First-principles data

Formula & Space group & Theory & Remark & Result & measured \\
\hline
Ba8Mn8O23 & Amm2 & r2SCAN+U & - & calculated direct band gap 2.28 eV & - \\
Cd3Se2S & P3m1 & HSE06 & - & calculated direct band gap 1.59 eV & - \\
half-Heusler TiPdSn & - & HSE06 & - & calculated direct band gap 1.68 eV; D_calc 7.81 g/cm3; energy relative to the most stable decomposition products -64 meV/atom & - \\
α-LiMgN & F-43m & HSE06 & - & calculated direct band gap 3.65 eV & LiMgN (alloy, Fm-3m): band gap 3.2 eV (photoacoustic spectroscopy) \\
orthorhombic perovskite SrZrO3 & Pnma & HSE06 & - & calculated direct band gap 5.34 eV; calculated band gap with SOC 5.31 eV & - \\
BiMnO(AsO4) & P-1 & r2SCAN+U & - & calculated direct band gap 2.73 eV & - \\
Na2SnSe3 & P21/c & r2SCAN+rVV10 & - & calculated direct band gap 1.80 eV & - \\
orthorhombic CsH2AsO4 & - & HSE06 & - & calculated direct band gap 6.14 eV & - \\
Ag2HgGeTeSe3 & P1 & HSE06 & - & calculated direct band gap 0.89 eV; calculated band gap with SOC 0.77 eV & - \\
tetragonal TlInSe2 & - & HSE06 & - & calculated direct band gap 1.10 eV & smallest direct gap 1.36 eV (TlSe type, single crystal, forbidden direct transition fit, optical absorption) \\
double perovskite Sr2CaTeO6 & - & HSE06 & - & calculated direct band gap 5.48 eV & - \\
Ni2V4O9 & Cc & r2SCAN+U+rVV10 & - & calculated direct band gap 0.64 eV & - \\
NaYZrS4 & P2/m & HSE06 & - & calculated direct band gap 2.00 eV & - \\
NaInO2 & R-3m & HSE06 & - & calculated direct band gap 3.74 eV & band gap 3.9 eV (rhombohedral delafossite, powder, diffuse reflectance spectroscopy) \\
HgPdTeO6 & P-31c & HSE06 & - & calculated direct band gap 2.91 eV & - \\
LaNb7O12 & P21/c & HSE06 & - & calculated direct band gap 1.21 eV; calculated band gap with SOC 1.20 eV & - \\
CoPt3O6 & Cmmm & HSE06 & - & calculated direct band gap 1.34 eV & - \\
vacancy-ordered double perovskite Cs2TeBr6 & Fm-3m & HSE06 & - & calculated direct band gap 2.81 eV & - \\
Ba2NH & R-3m & HSE06 & - & calculated direct band gap 2.24 eV & - \\
Ba2ZnSb2 & Ibam & HSEsol & - & calculated direct band gap 0.93 eV; calculated band gap with SOC 0.50 eV; D_calc 5.56 g/cm3; energy relative to the most stable decomposition products -64 meV/atom & - \\
Er2Zn(SeO4)2(TeO3)2 & P-1 & r2SCAN+U & 4f levels left out & calculated direct band gap 4.47 eV & - \\
ZnAlBS4 & I-4 & HSE06 & - & calculated direct band gap 4.11 eV & - \\
K3OBr & Pm-3m & HSE06 & - & calculated direct band gap 2.15 eV & - \\
Na2UO4 & Pccn & HSE06 & - & calculated direct band gap 4.03 eV & - \\
Ca2Zr3O8 & C2/m & HSE06 & - & calculated direct band gap 5.51 eV & - \\
Pb2CdO2Cl2 & C2/m & HSE06 & - & calculated direct band gap 3.50 eV; calculated band gap with SOC 3.20 eV & - \\
CdInAlS4 & I-4 & HSE06 & - & calculated direct band gap 3.22 eV & - \\
Al2VTe4 & P-3m1 & HSE06 & - & calculated direct band gap 1.28 eV & - \\
CaLa2Te4 & I-42d & HSE06 & - & calculated direct band gap 1.86 eV; D_calc 6.11 g/cm3; energy relative to the most stable decomposition products 23 meV/atom & - \\
vacancy-ordered double perovskite Cs2TeCl6 & - & HSE06 & - & calculated direct band gap 3.52 eV & - \\
CdGa4As4S & R3m & HSE06 & - & calculated direct band gap 1.24 eV & - \\
spinel Cu2GeO4 & - & r2SCAN+U & - & calculated direct band gap 2.36 eV & - \\